According to r2SCAN + SOC, F8 Pb2 Zr1 in Pnma, No. 62 has an Eg (r2SCAN+SOC) of 5.40 eV.

At the r2SCAN + SOC level, RbLiHfSe3 in P21/m shows an Eg (r2SCAN+SOC) of 1.36 eV.

At the r2SCAN + SOC level, VO(AsO4) (vanadyl arsenate) in Cc, No. 9 shows an Eg (r2SCAN+SOC) of 2.33 eV.

According to r2SCAN + SOC, Ac2SeO6 in Fm-3m has an Eg (r2SCAN+SOC) of 3.47 eV.

According to r2SCAN + SOC, CaGeO3 (calcium metagermanate) in R-3, No. 148 has an Eg (r2SCAN+SOC) of 4.70 eV.

At the r2SCAN + SOC level, Bi1 Co1 O6 Te1 in P-31c, No. 163 shows an Eg (r2SCAN+SOC) of 1.61 eV.

According to r2SCAN + SOC, Ba1 In1 P2 Rb1 in C2/m, No. 12 has an Eg (r2SCAN+SOC) of 0.70 eV.

According to r2SCAN + SOC, Hg2 O7 Te2 in C2/c, No. 15 has an Eg (r2SCAN+SOC) of 2.15 eV.

At the r2SCAN + SOC level, Cl8 In1 Na1 Sr2 in P2/m, No. 10 shows an Eg (r2SCAN+SOC) of 4.04 eV.

At the r2SCAN + SOC level, MgTa2O6 (magnesium tantalate) in P321, No. 150 shows an Eg (r2SCAN+SOC) of 4.03 eV. In the lab, MgTa2O6 (P42/mnm) shows an optical gap of 4.28 eV (at an unstated temperature, from the absorption edge in transmission, on a single crystal).

At the r2SCAN + SOC level, C18H15NO3 in P-1, No. 2 shows an Eg (r2SCAN+SOC) of 2.66 eV.

According to r2SCAN + SOC, Cs3 Te4 Tl1 in Immm, No. 71 has an Eg (r2SCAN+SOC) of 0.28 eV.

At the r2SCAN + SOC level, C7H10Al3FNO12P3 in P-1 shows an Eg (r2SCAN+SOC) of 3.93 eV.

According to r2SCAN + SOC, C18H26Mo4N6O14 in P-1, No. 2 has an Eg (r2SCAN+SOC) of 2.85 eV.

According to r2SCAN + SOC, AgBC4N4 in P-43m has an Eg (r2SCAN+SOC) of 4.47 eV.

According to r2SCAN + SOC, N8 Na3 Pa3 U1 in R-3m, No. 166 has an Eg (r2SCAN+SOC) of 1.40 eV.

At the r2SCAN + SOC level, C18H18N2O in P-1 shows an Eg (r2SCAN+SOC) of 2.71 eV.

At the r2SCAN + SOC level, La1 N1 O1 Sr1 in R3m, No. 160 shows an Eg (r2SCAN+SOC) of 1.89 eV.

According to r2SCAN + SOC, CsMoO3(IO3) (cesium molybdenyl iodate) in Pna2_1, No. 33 has an Eg (r2SCAN+SOC) of 2.86 eV. In experiments on it, the band gap is 3.1 eV (approximate).

According to r2SCAN + SOC, Ba2SiS4 in Ama2 has an Eg (r2SCAN+SOC) of 3.46 eV.

According to r2SCAN + SOC, C14H8F16I2N2 in P-1, No. 2 has an Eg (r2SCAN+SOC) of 4.32 eV.

At the r2SCAN + SOC level, Cl1 In1 O3 Te1 in P2_1/c, No. 14 shows an Eg (r2SCAN+SOC) of 3.58 eV.

According to r2SCAN + SOC, C10H18N4O4S3 in P-1, No. 2 has an Eg (r2SCAN+SOC) of 4.00 eV.

According to r2SCAN + SOC, LiYP4O12 (lithium yttrium polyphosphate) in C2/c, No. 15 has an Eg (r2SCAN+SOC) of 6.95 eV.

At the r2SCAN + SOC level, Zr(AsO4)F in C2/m shows an Eg (r2SCAN+SOC) of 5.19 eV.

At the r2SCAN + SOC level, Li1 Na2 Sb1 in P6_3/mmc, No. 194 shows an Eg (r2SCAN+SOC) of 1.14 eV.

At the r2SCAN + SOC level, Al2 Ca1 O6 Si1 in C2, No. 5 shows an Eg (r2SCAN+SOC) of 5.50 eV.

According to r2SCAN + SOC, β-strontium orthosilicate has an Eg (r2SCAN+SOC) of 5.40 eV.

According to r2SCAN + SOC, F8 O1 V2 in P2/c, No. 13 has an Eg (r2SCAN+SOC) of 2.70 eV.

According to r2SCAN + SOC, As3 Ga5 Se3 in Pmm2, No. 25 has an Eg (r2SCAN+SOC) of 0.96 eV. Measurements on Ga2.5As1.5Se1.5 (alloy, sphalerite, F-43m) find a band gap of 1.6 eV (conductivity and Hall vs temperature).

At the r2SCAN + SOC level, Ag2 Ba1 O4 Ti1 in I222, No. 23 shows an Eg (r2SCAN+SOC) of 1.13 eV.

At the r2SCAN + SOC level, MgGa2O4 (magnesium gallate) in Cm, No. 8 shows an Eg (r2SCAN+SOC) of 3.47 eV.